Calculated properties

crystal	space group	system	expt.	theory	remark	result
La5Os3CoO16	P-1	-	-	PBE+U	-	magnetization M 0.00 μB/atom
PtZnO2	P4/nmm	-	-	r²SCAN	-	calculated E_g 1.07 eV
NbMoN2	P63/mmc	-	-	vdW-DF-cx	doubtful: it includes the strain energy of another functional's geometry	ΔH_f -1.19 eV atom⁻¹
TiNbGe2Si2	C2	+1% uniaxial strain along [100]	-	GGA-PBEsol	-	density of states N(E) averaged over approximately E_F ± 0.2 eV 0.277 states/eV per atom; strain energy per atom 1.327 meV per atom; uniaxial stress (tension positive) 2.891 GPa
iron selenide	P4/nmm	-	-	rev-vdW-DF2	doubtful	resistivity–mean free path product in the basal plane 11.99 10⁻¹⁶ Ω m²; ρ_0λ along c 231.8 10⁻¹⁶ Ω m²
AlOCl	Pmmn	-2% uniaxial strain along [100]	-	PBE+D3(BJ)	-	strain energy per atom 3.719 meV per atom; uniaxial stress (tension positive) -3.924 GPa
lithium chloride	P63/mmc	-	-	WC	doubtful	reciprocal of the direction-averaged inverse hole effective mass 2.001 m0
HfZrSiGeO8	I-4m2	-	-	PBE+rVV10L	-	cell volume per atom 11.4 A^3/atom
CoNiSi4	C2/m	-2.4% equibiaxial strain in (001)	-	GGA-PBEsol	-	density of states N(E) averaged over approximately E_F ± 0.4 eV 0.172 states/eV per atom; strain energy per atom 13.45 meV per atom; mean in-plane stress σ_∥ (positive = tensile) -7.399 GPa
Mg4V6O13	C2	-	-	r²SCAN	-	highest spin moment of any atom 2.120 μ_B
InSbSeTe2	-	2D sheet, cell parameters taken from BiSbSeTe2	-	GGA-PBE	-	lowest zone-center optical phonon frequency (negative if imaginary) 30.36 1/cm
4H-germanium	-	+0.75% equibiaxial strain in (0001)	unstrained Ge (4-layer polytype, P63/mmc): a = 3.99, c = 13.107 Å (powder X-ray diffraction refinement); unstrained Ge (Fd-3m): density = 5.33 g/cm³ (300 K, intrinsic)	GGA-PBE	-	unit-cell parameter a 4.106 Å; c lattice constant 13.30 Å; density ρ 4.970 g cm⁻³; mean nearest-neighbour (NN) spacing 2.500 Å; d_min(Ge–first shell) 2.492 Å; maximum distance from Ge to its first-shell neighbors 2.518 Å
tetragonal BaTiO3	P4mm	+1% uniaxial strain along [001]	-	rigid-ion Morse (force field)	doubtful	lowest zone-center optical phonon frequency (negative if imaginary) 190.5 1/cm
Sr2RuSnO6	P4/mcc	-	-	GGA-PBE	-	density of states N(E) averaged over approximately E_F ± 0.4 eV 0.332 states/eV per atom; spin polarization P close to the Fermi level -59.07 %; highest spin moment of any atom 1.396 μ_B; ΔE relative to the I4/m configuration -3.779 meV per atom
W3N8	Cmmm	-	-	PET-OMAD-S (machine-learned potential)	without LO-TO splitting	top zone-centre optical mode 887 1/cm
Al3NAsSb	P3m1	-	-	r²SCAN	-	ΔH_f -0.30 eV atom⁻¹
VAsBr	-	2D sheet, cell parameters taken from TaAsBr	-	GGA-PBE	doubtful	work function Φ 4.22 eV
Hf6NbC4N3	R3m	-	-	GGA-PBEsol	-	cell volume per atom 11.7 A^3/atom
WMoO6	P4mm	-0.5% biaxial strain in the (001) plane	-	GGA-PBE	-	unit-cell parameter a 5.304 Å; c lattice constant 4.093 Å; density ρ 5.418 g cm⁻³; mean nearest-neighbour (NN) spacing 1.817 Å; d_min(O–first shell) 1.712 Å; maximum distance from O to its first-shell neighbors 1.907 Å
InAlPAs	Pmm2	-	-	r²SCAN	-	ΔH_f -0.52 eV atom⁻¹
TiSiC2	P3m1	P3m1 order with 38% unlike pairs	-	GGA-PBE	-	ΔH_f -0.14 eV atom⁻¹
LiCuZrS3	Cmcm	biaxially strained by +2.25% in the (001) plane, cell otherwise fixed	-	GGA-PBE	-	calculated minimum vertical band gap 0.644 eV
ditantalum silicide	I4/mcm	-	-	SevenNet-0 (machine-learned potential)	-	cell volume per atom 16.3 A^3/atom
VNbC2	P-6m2	-3% equibiaxial strain in (0001)	-	GGA-PBEsol	-	lowest zone-center optical phonon frequency (negative if imaginary) 205.6 1/cm
Zr2SbAs3S12	Pm	-	-	PET-MAD-S 1.6 (machine-learned potential)	-	lowest zone-center optical phonon frequency (negative if imaginary) 44.50 1/cm
Ge2N2O	Cmc21	[010] axis strained by +3%, remaining dimensions unchanged	-	GGA-PBEsol	-	strain energy per atom 5.048 meV per atom; uniaxial stress (tension positive) 4.420 GPa
PdPtSbSn	P3m1	cell parameters taken from PdPtSbBi	-	GGA-PBEsol	-	density of states N(E) averaged over approximately E_F ± 0.2 eV 0.457 states/eV per atom; avg. Fermi velocity v_F 7.112 10⁵ m/s
ZrPtSe4	-	2D sheet	-	GGA-PBEsol	doubtful: the gap is so narrow that the bands may be crossed or inverted	calculated minimum vertical band gap 0.489 eV
ZnSiN2	P3m1	+1.5% biaxial strain in the (0001) plane	-	GW (G0W0@PBE)	-	calculated minimum vertical band gap 1.793 eV
NiSb2VO6	P21/c	-	-	PBE+U	-	magnetization M 0.30 μB/atom
double perovskite barium iron molybdate	Fm-3m	pressure: 6 GPa	Ba2FeMoO6 (Fm-3m) at ambient pressure: volume = 13.13 Å³/atom (diffraction)	MACE-MPA-0 (machine-learned potential)	-	cell volume per atom 13.2 A^3/atom
SnS	P-6m2	-	SnS (orthorhombic layer, Pnma): Debye temperature = 300 K (calorimetric, three-dimensional Debye fit over narrow temperature range)	GGA-PBEsol	-	Debye temperature from elastic constants 196.0 K